Calculated properties

Task: estimate the PET-OMat-S (machine-learned potential) result for MgPdAg6 in Fmmm.
Answer: mean atomic volume 17.4 Å³ per atom

Q: What does HSE give for RuCoNiCu₂Al₅ in Amm2?
A: The mean atomic volume is 12.7 Å³ per atom.

Q: What does SG4 give for CsMg₂Hg₂As₃ in Pmmm?
A: The mean atomic volume is 26.3 Å³ per atom.

Task: estimate the PET-OMat-S (machine-learned potential) result for Au₃InBi₂ in Cmcm.
Answer: mean atomic volume 25.3 Å³ per atom

Task: estimate the PET-MAD-S 1.6 (machine-learned potential) result for Mg₆RhAg₂ in P3̄m1.
Answer: mean atomic volume 18.2 Å³ per atom

Q: What does GGA-PBEsol give for Hf₂Ti₂Al₃ in Cmmm?
A: The mean atomic volume is 17.3 Å³ per atom.

Q: What does r²SCAN+rVV10 give for Mg4RhNi in I422?
A: The mean atomic volume is 17.4 Å³ per atom.

Task: estimate the rVV10 result for PdIn in Pm-3m.
Answer: mean atomic volume 18.5 Å³ per atom

Task: estimate the vdW-DF2 result for Mo₃Se₄Te₂ in Cm.
Answer: mean atomic volume 25.4 Å³ per atom

Task: estimate the PET-OMat-S (machine-learned potential) result for FeAl in Imma.
Answer: mean atomic volume 12.5 Å³ per atom
In the lab, FeAl (Pm-3m) shows a volume of 12.32 Å³/atom (diffraction).

Q: What does r²SCAN+rVV10 give for Ti₂CoZn in P4/mmm?
A: The mean atomic volume is 13.9 Å³ per atom.

Task: estimate the r²SCAN+D3(BJ) result for Mn₂CoO₆ in C2/m (remark: not the ground state).
Answer: mean atomic volume 10.4 Å³ per atom